DFT results

| compound | space group | system | functional | remark | result | observed |
|---|---|---|---|---|---|---|
| MgF2 | Imma | neutral F vacancy (2-fold site), 24-atom cell | LDA | - | calculated widest gap near the Fermi level 4.415 eV; calculated gap between filled and empty levels 0.544 eV | undoped MgF2 (P42/mnm): band gap = 12.4 eV (reflectance) |
| GeSiO4 | Cmmm | neutral Si-on-Ge antisite, 24-atom cell | PBE0@PBE | - | calculated widest gap near the Fermi level 5.480 eV; calculated gap between filled and empty levels 5.480 eV | - |
| Rb2MnS2 | Ibam | - | PBE0 | not the ground state | calculated widest gap near the Fermi level 3.526 eV; calculated gap between filled and empty levels 3.526 eV; largest spin moment on one atom 4.309 μB | - |
| ordered In0.5Ga0.5S | R3m | point defect Sn_{Ga}, 1 in every 7 substituted | optB88-vdW | - | calculated widest gap near the Fermi level 0.366 eV; calculated gap between filled and empty levels 0.000 eV | - |
| C2 Ga1 V1 | R3m | - | LAK | - | calculated widest gap near the Fermi level 0.685 eV; calculated gap between filled and empty levels 0.685 eV | - |
| MgZnO2 | P-4m2 | neutral O vacancy, 32-atom cell | HSE06 | - | calculated widest gap near the Fermi level 2.972 eV; calculated gap between filled and empty levels 2.972 eV | MgZnO2 (alloy, P63mc): band gap = 4.5 eV (film) |
| MgAl2O4 (magnesium aluminum oxide) | R3m | point defect F_{O} (site 2 of 4), 1 in every 16 substituted | PBE+D4 | - | calculated widest gap near the Fermi level 3.778 eV; calculated gap between filled and empty levels 0.000 eV | - |
| K1 Li4 Nb1 O5 | P-1 | point defect W_{Nb}, 1 in every 4 substituted | GGA-PBEsol | - | calculated widest gap near the Fermi level 3.558 eV; calculated gap between filled and empty levels 0.090 eV | - |
| Mg2Zn3O5 | I-4m2 | - | GGA-PBEsol | - | calculated widest gap near the Fermi level 1.333 eV; calculated gap between filled and empty levels 1.333 eV | Zn0.6Mg0.4O (alloy, wurtzite, P63mc): optical gap = 4.35 eV (film, 298 K, approximate, excitonic absorption edge, barrier layers, optical transmittance) |
| ordered In0.5Al0.5Sb | P-4m2 | - | GGA-PBEsol | - | calculated widest gap near the Fermi level 0.490 eV; calculated gap between filled and empty levels 0.490 eV | - |
| Mg2 O3 Zn1 | I4/mmm | biaxially strained by +0.75% in the (001) plane | AM05 | - | calculated widest gap near the Fermi level 2.335 eV; calculated gap between filled and empty levels 2.335 eV | - |
| ordered AlSb0.25P0.25As0.5 | Pm | neutral point defect As_{i}, 32 atoms/cell | LAK | - | calculated widest gap near the Fermi level 0.705 eV; calculated gap between filled and empty levels 0.193 eV | - |